Simulation summary

Experimentally, WO3 (P21/c) has a band gap of 2.7 eV (n-type). At the HSE06 level, the Se<sub>O</sub> defect (next to 1 W) in hexagonal tungsten(VI) oxide (P6<sub>3</sub>cm, no. 185) (1 in 18) shows a calculated widest gap near the Fermi level of 1.531 eV and a calculated gap between filled and empty levels of 1.531 eV.
In experiments on GaN (wurtzite, P63mc), the band gap is 3.39 eV (298 K). According to DD-RSH-CAM, tetragonal gallium(III) nitride (P4<sub>2</sub>/mnm, no. 136) has a calculated widest gap near the Fermi level of 3.724 eV and a calculated gap between filled and empty levels of 3.724 eV.
At the B1WC level, rhombohedral ordered In<sub>0.5</sub>Ga<sub>0.5</sub>AlO<sub>3</sub> (R-3, no. 148) shows a calculated widest gap near the Fermi level of 4.735 eV and a calculated gap between filled and empty levels of 4.735 eV.
According to HSE06, the Li<sub>Pt</sub> defect in tetragonal Cs<sub>3</sub>H<sub>5</sub>Pt (P4/mbm, no. 127) (1 in 4) has a calculated widest gap near the Fermi level of 2.001 eV, a calculated gap between filled and empty levels of 1.035 eV, a net spin moment of the cell of 1 μB and a largest spin moment on one atom of 0.107 μB.
According to mBEEF, the neutral V<sub>Tl</sub> defect in rhombohedral CsO<sub>2</sub>Tl (R-3m, no. 166) (28-atom cell) has a calculated widest gap near the Fermi level of 1.395 eV and a calculated gap between filled and empty levels of 0.000 eV.
According to r²SCAN0, the S<sub>Te</sub> defect in monoclinic CdHg<sub>2</sub>Se<sub>2</sub>Te (Cm, no. 8) (1 in 6) has a calculated widest gap near the Fermi level of 1.250 eV and a calculated gap between filled and empty levels of 1.250 eV.
Measurements on undoped NO2SrTa (alloy, I4/mcm) find a band gap of 2.2 eV. According to HSE06, the Ba<sub>Sr</sub> defect in tetragonal NO<sub>2</sub>SrTa (I4cm, no. 108) (1 in 8) has a calculated widest gap near the Fermi level of 2.757 eV and a calculated gap between filled and empty levels of 2.757 eV.
According to BLYP, the P<sub>S</sub> defect (site 5 of 5) in orthorhombic Pb<sub>7</sub>S<sub>5</sub>SeTe (Imm2, no. 44) (10% P) has a calculated widest gap near the Fermi level of 0.374 eV and a calculated gap between filled and empty levels of 0.000 eV.